First-principles data

| compound | symmetry | case | method | remark | top optical phonon [cm-1] | expt. |
|---|---|---|---|---|---|---|
| AlPtCu$_4$ | #216 | - | DFT (PBEsol) | without LO-TO splitting | 393 | - |
| MgHgCdS$_3$ | #44 | - | r2SCAN+D3(BJ)-ATM | without LO-TO splitting | 355 | - |
| La$_2$LuScO$_6$ | #187 | - | r2SCAN+D3(BJ)-ATM | without LO-TO splitting | 655 | - |
| AgGa$_2$AsTe$_2$ | #119 | - | DFT (PBEsol) | without LO-TO splitting | 243 | - |
| Sr$_2$Pb | #225 | - | r2SCAN meta-GGA | without LO-TO splitting | 111 | - |
| ZnIn$_2$SnSb$_4$ | #121 | - | r2SCAN meta-GGA | without LO-TO splitting | 187 | - |
| GaAl$_3$P$_3$Sb | #156 | - | HSE06 hybrid DFT | without LO-TO splitting | 459 | - |
| Sc$_2$GeSb$_2$Te$_7$ | #164 | (0001) in-plane biaxial strain of +1% | rVV10 | without LO-TO splitting | 216 | - |
| Cs$_4$Li$_4$Te$_3$S | #107 | - | PET-MAD-S 1.6 (machine-learned potential) | without LO-TO splitting | 338 | - |
| Hg$_4$S$_2$SeTe | #160 | - | PET-MAD-S 1.6 (machine-learned potential) | without LO-TO splitting | 268 | - |
| scandium monotelluride (ScTe) | #194 | under 3 GPa pressure | PET-OMat-S (machine-learned potential) | without LO-TO splitting | 231 | - |
| Ta$_2$W$_3$Mn | #166 | lattice parameters set to Ta$_2$V$_3$Mn values | MACE-MPA-0 (machine-learned potential) | without LO-TO splitting | 331 | - |
| GaB$_4$N$_3$P$_2$ | #44 | - | PET-MAD-S 1.6 (machine-learned potential) | without LO-TO splitting | 1017 | - |
| Ta$_3$NbCr$_2$ | #123 | lattice parameters set to Ta$_3$NbMo$_2$ values | r2SCAN meta-GGA | without LO-TO splitting | 247 | - |
| cubic calcium difluoride | - | shear strain of +2.25% between the [110] and [001] directions | r2SCAN meta-GGA | without LO-TO splitting | 330 | unstrained CaF2 (fluorite, Fm-3m): highest zone-centre phonon 320 cm⁻¹ (Raman spectroscopy) |
| KLi$_2$VO$_4$ | #121 | under 2.5 GPa pressure | r2SCAN meta-GGA | without LO-TO splitting | 842 | - |
| In4GaP4As | Imm2 | - | HSE06 hybrid DFT | without LO-TO splitting | 349 | - |
| Fe$_2$Co | #164 | - | PET-OMat-S (machine-learned potential) | without LO-TO splitting | 274 | - |
| Ti$_4$C$_5$ | #87 | - | GFN1-xTB (tight binding) | without LO-TO splitting | 512 | - |
| BaSrZn$_4$In$_2$Ga$_2$ | #38 | - | DFT (PBEsol) | without LO-TO splitting | 191 | - |
| VNb$_2$W$_3$ | #123 | - | DFT (PBEsol) | without LO-TO splitting | 305 | - |
| In$_2$P$_2$S$_2$Te$_5$Se | #1 | +1% axial strain in the [010] direction | r2SCAN meta-GGA | without LO-TO splitting | 518 | - |
| CaZr2Ag2 | I4/mmm | - | PET-OMAD-S (machine-learned potential) | without LO-TO splitting | 209 | - |
| SnGe$_5$ | #156 | under 3 GPa pressure | r2SCAN meta-GGA | without LO-TO splitting | 295 | - |
| Hg$_6$S$_3$Se$_2$Te | #157 | - | PET-OMat-S (machine-learned potential) | without LO-TO splitting | 226 | - |
| Zr$_3$Co$_4$Ge$_4$ | #71 | (001) in-plane biaxial strain of -1.6% | r2SCAN meta-GGA | without LO-TO splitting | 316 | - |
| PbGeTe$_4$ | #97 | - | r2SCAN meta-GGA | without LO-TO splitting | 177 | - |
| KLiPdCl$_6$ | #149 | - | r2SCAN meta-GGA | without LO-TO splitting | 346 | - |
| TaVWRu | #99 | -4.5% axial strain in the [110] direction | HSE06 hybrid DFT | without LO-TO splitting | 320 | - |
| Sb$_4$AlNAs$_4$ | #82 | - | DFT-LDA | without LO-TO splitting | 388 | - |
| Zr$_2$CoIr$_3$In$_2$ | #21 | - | HSE06 hybrid DFT | without LO-TO splitting | 257 | - |
| Li$_2$ZnSnS$_4$ | #121 | - | PET-OMAD-S (machine-learned potential) | without LO-TO splitting | 387 | - |